Computed values

| compound | space group | case | functional | remark | result | experiment |
|---|---|---|---|---|---|---|
| BaCaTaNbO6 | F-43m | +3% uniaxial strain along [001], other dimensions held | HISS+SOC | - | computed band gap 0.00 eV | - |
| MoB | #141 | -1.5% uniaxial deformation along [001] | r2SCAN meta-GGA | - | lattice constant a 3.127 Å; lattice constant c 16.71 Å; density 8.677 g/cm³; mean distance to the nearest neighbour 2.092 Å; shortest distance from Mo to its first shell of neighbours 2.318 Å; longest distance from Mo to its first shell of neighbours 2.466 Å | unstrained MoB (MoB type, I41/amd): a = 3.11 Å; unstrained MoB (α, I41/amd): density = 8.8 g/cm³ |
| Fe$_4$PdMn$_4$ | #139 | - | r2SCAN meta-GGA | - | density of states within about 0.2 eV of the Fermi level 0.629 states/eV per atom; spin polarisation near the Fermi level -51.05 %; largest spin moment on one atom 3.735 μB | - |
| CsCl-type MgLa | - | - | DFT (PBEsol) | - | bulk modulus 37 GPa | - |
| IrPt | R-3m | - | DFT (PBEsol) | - | density 22.12 g/cm³; mean distance to the nearest neighbour 2.729 Å; lattice constant a 2.750 Å; lattice constant c 13.31 Å; shortest distance from Pt to another atom 2.729 Å | - |
| Lu$_2$Se$_3$ | #148 | - | DFT (PBEsol) | - | computed band gap 1.54 eV | - |
| CaLu$_2$O$_4$ | #227 | - | MS1 | - | volume 15.2 Å³/atom | CaLu2O4 (Pnma): volume = 13.29 Å³/atom (diffraction) |
| COSe | #160 | at 4 GPa | HSE06+D3 | - | volume 18.3 Å³/atom | - |
| Co4Au | I4/m | spins alternating (001) planes | HSE06 hybrid DFT | - | magnetic moment 0.00 μB/atom | - |
| TaW$_7$ | #12 | +1.6% uniaxial deformation along [100] | DFT (PBEsol) | - | density of states within about 0.2 eV of the Fermi level 0.395 states/eV per atom; energy relative to the unstrained cell 4.112 meV/atom; uniaxial stress, positive in tension 5.330 GPa | - |
| C$_6$N$_6$O$_3$ | #4 | +2.25% (001) biaxial strain | rVV10 | doubtful: the cell isn't fully relaxed | volume 13.0 Å³/atom | - |
| Ba2CoLiN | P4/mmm | - | DFT-LDA | - | formation energy -0.39 eV/atom | - |
| GdHgGa | #194 | - | OFR2 | - | density of states within about 0.2 eV of the Fermi level 0.478 states/eV per atom; spin polarisation near the Fermi level -11.30 %; largest spin moment on one atom 6.785 μB | - |
| LaAgTiO$_4$ | #129 | at 6 GPa | r2SCAN meta-GGA | - | hole mass (harmonic mean over directions) 1.226 m_e | - |
| Sc$_2$Ti$_3$N$_4$ | #164 | +2% equibiaxial strain in (0001), other strain components zero | DFT (PBEsol) | - | density of states within about 0.2 eV of the Fermi level 0.478 states/eV per atom; energy relative to the unstrained cell 13.72 meV/atom; mean in-plane stress, positive in tension 9.976 GPa | - |
| W2TiTe6 | P-6m2 | - | DFT-LDA | - | density of states within about 0.2 eV of the Fermi level 0.266 states/eV per atom | - |
| Cs$_2$CdSbH | #11 | - | TASK | doubtful | hole mass (harmonic mean over directions) 2.838 m_e | - |
| LiAlHf$_2$O$_6$ | #25 | cell parameters taken from LiAlTi$_2$O$_6$ | r2SCAN meta-GGA | - | hole mass (harmonic mean over directions) 2.698 m_e | - |
| NaSrHfNbO$_6$ | #216 | - | WC | - | volume 13.0 Å³/atom | - |
| BaFeSO$_6$ | #149 | - | PET-OMat-S+D3(BJ) (machine-learned potential) | - | lowest optical phonon at the zone centre (negative if imaginary) 96.25 cm⁻¹ | - |
| MgGeO$_3$ | #11 | - | rev-vdW-DF2 | - | electron effective mass 0.37 m_e | - |
| ZrNbMo$_2$Si$_2$ | #31 | - | PET-MAD-S 1.6 (machine-learned potential) | - | lowest optical phonon at the zone centre (negative if imaginary) 122.2 cm⁻¹ | - |
| Zr$_6$FeSb$_2$ | #189 | - | MACE-MPA-0 (machine-learned potential) | - | shear modulus (Hill average) 56.43 GPa; Young's modulus (Hill average) 145.2 GPa; elastic constant C11 183.7 GPa; elastic constant C12 84.96 GPa; elastic constant C13 79.50 GPa; elastic constant C33 164.7 GPa | - |
| Hf$_3$NiRh$_2$ | #123 | - | MACE-MPA-0 (machine-learned potential) | - | volume 17.0 Å³/atom | - |